DFT results

With r2SCAN meta-GGA, we obtain for full-Heusler ScNi<sub>2</sub>Sn a cell volume per atom of 15.0 Å^3/atom. Experiment gives it a volume of 15.10 Å³/atom (diffraction).

Calculations on rubidium hydride [Cmcm] with r2SCAN+rVV10 yield a cell volume per atom of 23.9 Å^3/atom. In the lab, RbH (Fm-3m) shows a volume of 27.50 Å³/atom (diffraction).

Calculations on SnHSI [C2/m] with optB86b-vdW yield a cell volume per atom of 25.0 Å^3/atom.

With r2SCAN meta-GGA, we obtain for NbCd3 [Pm-3m] a cell volume per atom of 19.5 Å^3/atom. Measurements on it find a volume of 18.72 Å³/atom (diffraction).

With DFT (PBEsol), we obtain for cubic Ru₃UC [Pm-3m] a cell volume per atom of 13.8 Å^3/atom.

Calculations on Pb<sub>3</sub>I<sub>2</sub>Cl<sub>4</sub> [R-3m] with r2SCAN+rVV10 yield a cell volume per atom of 33.3 Å^3/atom.

With HSE06 hybrid DFT, we obtain for SrCu<sub>2</sub>O<sub>2</sub> [I4<sub>1</sub>/amd] a cell volume per atom of 14.8 Å^3/atom.

Calculations on Li<sub>5</sub>Pb<sub>6</sub> [Immm] with r2SCAN+rVV10 yield a cell volume per atom of 22.9 Å^3/atom.